rhombohedral TaLaSr2O6 (R-3); MACE-MPA-0 (machine-learned potential); bulk modulus: 118 GPa
orthorhombic InCu2 (Cmcm), +1.5% biaxial strain in the (001) plane; r²SCAN; longest distance from In to its first shell of neighbours: 3.412 Å; strain normal to the (001) plane: -1.348 %
CaNiZnAl2 (I4mm); GGA-PBEsol; density: 4.110 g/cm³; mean distance to the nearest neighbour: 2.523 Å; lattice constant a: 4.057 Å; lattice constant c: 10.71 Å; mean distance from the Ca site to its 16 nearest neighbours: 3.235 Å
orthorhombic InIr2Y2 (Immm), +3% biaxial strain in the (100) plane; r²SCAN; lattice constant a: 4.244 Å; lattice constant b: 6.070 Å; lattice constant c: 8.570 Å; density: 10.19 g/cm³; mean distance to the nearest neighbour: 2.801 Å; shortest distance from Ir to its first shell of neighbours: 2.599 Å
BaSrZnP2 (Cmc21); PET-OMat-S (machine-learned potential); formation energy: -0.93 eV per atom
TaPdS2 (R-3m); HSE; density of states within about 0.2 eV of the Fermi level: 0.253 states/eV per atom; mean Fermi velocity: 5.632 10⁵ m/s
K2Ca2BiAs (P4mm); r²SCAN+D3(BJ)-ATM (remark: doubtful); hole mass (harmonic mean over directions): 1.861 m_e
AlVO4 (F-43m); LDA; volume: 20.9 Å³ per atom
tetragonal AlNaI4 (I-4); r²SCAN; volume: 47.4 Å³ per atom [experiment: AlNaI4 (Pnma): volume = 41.29 Å³/atom (diffraction)]
ZnCdGa4O8 (C2/m); r²SCAN; lowest optical phonon at the zone centre (negative if imaginary): 78.09 cm⁻¹; mean electronic relative permittivity: 4.160; long-wavelength refractive index (mean over directions): 2.040
monoclinic AuNa4IBrCl (P2/m), +1.6% uniaxial strain along [001]; MACE-MPA-0 (machine-learned potential); energy relative to the unstrained cell: 0.512 meV/atom; uniaxial stress, positive in tension: 0.366 GPa
orthorhombic Zn2CuPd (Pmmn); PET-OMat-S (machine-learned potential); bulk modulus: 123 GPa
monoclinic ordered MgHf0.5Ti0.5N2 (P2/m), +1.5% uniaxial strain along [001]; r²SCAN; energy relative to the unstrained cell: 3.131 meV/atom; uniaxial stress, positive in tension: 6.512 GPa
HgInBr (F-43m); r²SCAN; formation energy: -0.48 eV per atom
InHS (P-1); B3LYP; calculated band gap: 2.54 eV
orthorhombic ordered K2Si0.5Ge0.5Sb2 (I222); ωB97X (remark: doubtful: the k-points may have missed a band edge, or a crossing of bands); calculated band gap: 4.98 eV
hexagonal BaCsCO3F (P-6m2); GGA-PBEsol; bulk modulus: 41 GPa
hexagonal Zr2N2Se (P6_3/mmc), at 12 GPa; HSE; volume: 14.2 Å³ per atom
hexagonal close-packed Ar, at 4 GPa; HSE06+D3 (remark: without LO-TO splitting); highest zone-center phonon frequency: 152 cm⁻¹
cubic YKFr2I6 (Fm-3m); r²SCAN+SOC (remark: doubtful); mean electron effective mass: 1.25 electron masses
hexagonal Nb5CN4 (P-6m2); GGA-PBEsol; density of states within about 0.2 eV of the Fermi level: 0.302 states/eV per atom; shear modulus (Hill average): 199.9 GPa; Young's modulus (Hill average): 498.0 GPa; elastic constant C11: 560.6 GPa; elastic constant C12: 232.9 GPa; elastic constant C13: 138.6 GPa
tetragonal Cu2BeGeSe4 (I-42m); GGA-PBEsol; calculated band gap: 0.00 eV
Ni2AgGa2 (P-3m1); PBEsol+SOC; density of states within about 0.2 eV of the Fermi level: 0.470 states/eV per atom
cubic AlNiRuMo (F-43m), on the lattice of TiRuNiAl; r²SCAN+rVV10; net magnetic moment: 0.32 μB per atom